Within PET-OMat-S (machine-learned potential), tetragonal NbPt2Ag (space group P4/mmm) (remark: without LO-TO splitting) is found to have a highest zone-center phonon of 202 cm-1.
Pb3P4 (space group P-43m) was studied in PET-OMat-S (machine-learned potential) (remark: without LO-TO splitting), where its highest zone-center phonon equals 275 cm-1.
L12 Pt3Sn (space group Pm-3m) (-0.5% biaxial strain in the (111) plane) was studied in DFT (PBEsol) (remark: without LO-TO splitting), where its highest zone-center phonon equals 179 cm-1.
Within HSE06 hybrid DFT, InSc2Hf (space group P4/mmm) (remark: without LO-TO splitting) is found to have a highest zone-center phonon of 200 cm-1.
trigonal Ga5AlSb5As (space group P3m1) was studied in r2SCAN meta-GGA (remark: without LO-TO splitting), where its highest zone-center phonon equals 325 cm-1.
Within DFT-LDA, cubic RhIn2 (space group Fm-3m) (remark: without LO-TO splitting) is found to have a highest zone-center phonon of 174 cm-1.
Within r2SCAN meta-GGA, τ-manganese aluminum (space group P4/mmm) (ε_biax = -1.6% in the (110) plane) (remark: without LO-TO splitting) is found to have a highest zone-center phonon of 339 cm-1.
tetragonal HfTe4 (space group P4/mcc) was studied in PET-OMAD-S (machine-learned potential) (remark: without LO-TO splitting), where its highest zone-center phonon equals 175 cm-1.
tetragonal CsCuC2 (space group P4_2/mmc) (ε = +1.5% along [110], all other strain components zero) was studied in r2SCAN meta-GGA (remark: without LO-TO splitting), where its highest zone-center phonon equals 1961 cm-1. Measurements on unstrained CsCuC2 (P42/mmc) find a highest zone-centre phonon of 1945 cm⁻¹ (powder, Raman).
Within PET-OMAD-S (machine-learned potential), rhombohedral ordered Ba0.5Ca0.5Se (space group R-3m) (remark: without LO-TO splitting) is found to have a highest zone-center phonon of 202 cm-1.
Within PET-MAD-S 1.6 (machine-learned potential), monoclinic Co2SbAsS2 (space group P2_1) (remark: without LO-TO splitting) is found to have a highest zone-center phonon of 389 cm-1.
Within HSE06 hybrid DFT, tetragonal Hf2MoIn (space group P4/mmm) (under 2 GPa) (remark: without LO-TO splitting) is found to have a highest zone-center phonon of 210 cm-1.